Calculated properties

According to SCAN, ScInAl2N4 [No. 166] (at 7.5 GPa) has a volume of 9.8 Å³ per atom.

According to SevenNet-0+D3(BJ) (machine-learned potential), Sr2ScTaO6 [No. 148] has a volume of 13.2 Å³ per atom.

According to SevenNet-l3i5+D3(BJ) (machine-learned potential), NO2 [P-1] has a volume of 13.1 Å³ per atom. When NO2 (P21/c) is measured, the volume is 13.54 Å³/atom (228 K, diffraction).

According to MACE-MPA-0 (machine-learned potential), PtPd5GeSi2 [No. 38] has a volume of 14.9 Å³ per atom.

According to DFT (LDA), Ni2Sn [Fd-3m] has a volume of 13.2 Å³ per atom.

At the r2SCAN+rVV10 level, TiZr2Zn3 [No. 123] shows a volume of 17.1 Å³ per atom.

At the BEEF-vdW level, RbNaBr2 [No. 166] shows a volume of 35.3 Å³ per atom.

According to r2SCAN+D4, CuPS3 [No. 136] (at 8 GPa) has a volume of 17.2 Å³ per atom.

At the DFT-HSE06 level, TaNb2Pt3Al6 [Cmmm] shows a volume of 15.5 Å³ per atom.

According to DFT-PBEsol, zinc-blende InSb [F-43m] (at 3 GPa) has a volume of 32.6 Å³ per atom. In the lab, InSb (F-43m) at ambient pressure shows a volume of 33.98 Å³/atom (diffraction).

At the DFT-PBEsol level, Ag2Al2Se3Te [C2] (-2% biaxial strain in the (001) plane) shows a volume of 25.0 Å³ per atom.

According to DFT-r2SCAN, MgZr2In [No. 69] has a volume of 21.8 Å³ per atom.